Computed values

Formula & Space group & Case & Method & Remark & Result & observed \\
\hline
Eu2PdPtGe6 & #38 & - & optB86b-vdW+U+SOC & - & net moment 1.4 μB per atom & - \\
Ti2ZnGe3 & #38 & +1% (100) biaxial strain & HSE12s & - & density of states within about 0.2 eV of the Fermi level 0.384 states/eV per atom; energy relative to the unstrained cell 2.115 meV/atom; mean in-plane stress, positive in tension 2.124 GPa & - \\
Cu2CdSiTe3Se & #8 & - & MACE-MPA-0 (machine-learned potential) & - & lowest optical phonon at the zone centre (negative if imaginary) 46.42 cm⁻¹ & - \\
VN & I4/mmm & on the lattice of FeN & PBEsol & - & mean distance to the nearest neighbour 2.003 Å; mean distance from the V site to its 6 nearest neighbours 2.006 Å & - \\
CuCrSe2 & R3m & at 10 GPa & PBEsol & - & lowest optical phonon at the zone centre (negative if imaginary) 95.99 cm⁻¹ & - \\
Zn7Se4S2Te & Cm & +3.6% shear strain between [001] and [010] & PBEsol & - & lowest optical phonon at the zone centre (negative if imaginary) 38.73 cm⁻¹ & - \\
CaPbCdO2Br2 & #8 & - & HSE06 & - & mean distance from the Ca site to its 3 nearest neighbours 2.289 Å & - \\
ordered Si0.5Sn0.5 & #187 & at 1 GPa & SCAN0 & - & computed band gap 1.4 eV & - \\
FeGa2Si & #194 & -3.6% (0001) biaxial strain & PBEsol & - & lowest optical phonon at the zone centre (negative if imaginary) 109.4 cm⁻¹ & - \\
lanthanum orthovanadate (LaVO4) & #125 & at 1.5 GPa & r2SCAN & without LO-TO splitting & top optical phonon 827 cm⁻¹ & LaVO4 (P21/c) at ambient pressure: highest zone-centre phonon = 882 cm⁻¹ (single crystal, polarized Raman) \\
ordered Ge0.25Si0.75 & #122 & +1.5% axial strain in the [100] direction & mBJ & - & computed band gap 1.1 eV & - \\
Ga2Al5P4Sb3 & R3m & +3% biaxial strain in the (11-20) plane & r2SCAN & - & strain normal to the (11-20) plane -1.523 % & - \\
Pb2ZnI6 & #162 & - & r2SCAN+D3(BJ) & - & volume 40 Å³ per atom & - \\
indium monophosphide (InP) & - & -1% (110) biaxial strain & LDA & - & computed band gap 0.5 eV & unstrained InP (F-43m): band gap = 1.41 eV \\
Ta2Zr2GeSi & #99 & - & PET-OMat-S (machine-learned potential) & - & energy of formation -0.3 eV per atom & - \\
KTlHfF6 & #149 & - & PBEsol & doubtful & hole mass (harmonic mean over directions) 5.643 m_e & - \\
TiMo2Ir & #216 & - & RPA@r2SCAN & - & energy of formation -0.3 eV per atom & - \\
SrPdO3 & P63mc & - & r2SCAN+D3(BJ) & - & mean electron mass 1.60 electron masses & - \\
MgPb2S2Se & #139 & at 4 GPa & HSE06 & - & computed band gap 1.4 eV & - \\
Cd3HgZn2Te6 & P3m1 & at 0.5 GPa & r2SCAN & - & volume 33 Å³ per atom & - \\
L21 TiCo2Al & - & +3.6% (001) biaxial strain & BLYP & - & density of states within about 0.2 eV of the Fermi level 0.498 states/eV per atom; mean Fermi velocity 2.619 10⁵ m/s; spin polarisation near the Fermi level 68.62 %; largest spin moment on one atom 0.612 μB; energy relative to the unstrained cell 24.48 meV/atom; mean in-plane stress, positive in tension 8.116 GPa & unstrained TiCo2Al (Fm-3m): ordered moment = 0.35 μB (for Co) \\
WNb3Si3Ge & #6 & - & PET-OMat-S (machine-learned potential) & - & energy of formation -0.2 eV per atom & - \\
Li3Nb2VCo3Al3 & #44 & - & PBEsol & - & shear modulus (Hill average) 98.31 GPa; Young's modulus (Hill average) 242.9 GPa; highest zone-centre vibration of the computed cell 537.1 cm⁻¹; energy of mixing from LiNbCoAl and LiVCoAl in the F-43m structure 8.290 meV/atom; Poisson's ratio (Hill average) 0.235; longitudinal speed of sound in a polycrystal 7.037 km/s & - \\
MgSn2S3 & #139 & - & LDA & doubtful: the gap is so narrow that the bands may be inverted & hole mass (harmonic mean over directions) 0.173 m_e & - \\
ScPtAl & #189 & - & PET-MAD-S 1.6 (machine-learned potential) & - & energy of formation -1.2 eV per atom & - \\
GaS2 & P1 & - & GLLB-SC & - & computed band gap 2.7 eV & - \\
BaLiCuSi & #160 & constrained to the BaPdCuSi lattice & HSE06 & - & computed band gap 0.0 eV & - \\
Ca4AsBiO & #107 & - & AM05 & - & mean electron mass 0.23 electron masses & - \\
Na2AcYTe2S2 & #10 & - & r2SCAN & - & energy of formation -1.8 eV per atom & - \\
Ni6CoSb & #187 & - & PBEsol+DMFT & - & largest lasting moment of a d shell in the paramagnet 1.414 μB; largest instantaneous moment of a d shell 1.805 μB; mass enhancement of the quasiparticles 2.557 & - \\
Ge2Al3GaO8 & P1 & - & r2SCAN & - & energy of formation -2.4 eV per atom & - \\
Zr3S4Te2 & P3m1 & - & HSE06 & doubtful: it includes the strain energy of another functional's geometry & energy of formation -1.5 eV per atom & - \\